{"formula": "Al8CdMgSr2", "sg": "Immm, #71", "xc": "SevenNet-l3i5 (machine-learned potential)", "volume [Å³ per atom]": 22.7}
{"formula": "ordered SrGa0.5Al3.5", "sg": "P-4m2, #115", "xc": "mBEEF", "volume [Å³ per atom]": 22.1}
{"formula": "SSe2Zn3", "sg": "I-4m2, #119", "case": "+2.4% biaxial strain in the (001) plane", "xc": "PBEsol+D3", "volume [Å³ per atom]": 20.9}
{"formula": "Si3CGe2", "sg": "I-4m2", "case": "-1.2% uniaxial strain along [110]", "xc": "BLYP", "volume [Å³ per atom]": 18.3}
{"formula": "Ca2Pd3Si", "sg": "R-3m", "xc": "optB88-vdW", "volume [Å³ per atom]": 18.5}
{"formula": "Al2NP", "sg": "P3m1, #156", "case": "-1% biaxial strain in the (0001) plane", "xc": "vdW-DF2", "volume [Å³ per atom]": 15.6}
{"formula": "Ca2HfPSb3Zr", "sg": "Pm, #6", "xc": "PBEsol", "volume [Å³ per atom]": 25.2}
{"formula": "Ga2HgSeTe3", "sg": "P1, #1", "xc": "HSE06", "volume [Å³ per atom]": 31.2}
{"formula": "AlAsInSb", "sg": "Pmm2, #25", "xc": "PET-MAD-S 1.6 (machine-learned potential)", "volume [Å³ per atom]": 28.6}
{"formula": "Cd3S3SeSn", "sg": "R3m, #160", "xc": "HSE06", "volume [Å³ per atom]": 22.0}
{"formula": "AsGa2InSb2", "sg": "P3m1, #156", "case": "-1.5% biaxial strain in the (10-10) plane", "xc": "r2SCAN", "volume [Å³ per atom]": 28.4}
{"formula": "S4SnTi", "sg": "P2221, #17", "xc": "PET-MAD-S 1.6 (machine-learned potential)", "volume [Å³ per atom]": 27.2}
{"formula": "H4NF", "sg": "P63mc", "case": "at 12 GPa", "xc": "r2SCAN", "volume [Å³ per atom]": 7.2, "observed": "H4NF (P63mc) at ambient pressure: volume = 10.17 Å³/atom (diffraction)"}
{"formula": "RbZnP", "sg": "P63/mmc", "xc": "PBEsol", "volume [Å³ per atom]": 25.4}
{"formula": "Ca2Cl5Rb", "sg": "Immm, #71", "case": "at 4.5 GPa", "xc": "SCAN+rVV10", "volume [Å³ per atom]": 23.7}
{"formula": "Ca2Co3FeP2Si2", "sg": "C2, #5", "case": "-1.2% biaxial strain in the (001) plane", "xc": "PET-MAD-S 1.6 (machine-learned potential)", "volume [Å³ per atom]": 13.9}
{"formula": "AuPtRuV", "sg": "Pmmm, #47", "case": "-1.5% biaxial strain in the (100) plane", "xc": "SOGGA", "volume [Å³ per atom]": 14.1}
{"formula": "AsCaHZn", "sg": "R-3m, #166", "xc": "PBEsol", "volume [Å³ per atom]": 17.3}
{"formula": "ordered InP0.75Sb0.25", "sg": "Pmm2, #25", "xc": "rVV10", "volume [Å³ per atom]": 29.1}
{"formula": "CsKNaP", "sg": "P-3m1, #164", "xc": "PBEsol", "remark": "doubtful: it relaxed to a cell whose proportions differ from the given one's by over 8%", "volume [Å³ per atom]": 33.9}
{"formula": "YPtSb", "sg": "F-43m", "xc": "PET-OMat-S (machine-learned potential)", "volume [Å³ per atom]": 24.1, "observed": "volume = 23.05 Å³/atom (diffraction)"}
{"formula": "Mg2Bi2S4BrCl", "sg": "Cm", "xc": "r2SCAN+D4", "volume [Å³ per atom]": 23.1}
{"formula": "Cu2IrNi", "sg": "Pmm2, #25", "xc": "PBEsol", "volume [Å³ per atom]": 11.9}
{"formula": "B4AsBi3", "sg": "I-42m", "xc": "vdW-DF3-opt2", "volume [Å³ per atom]": 18.8}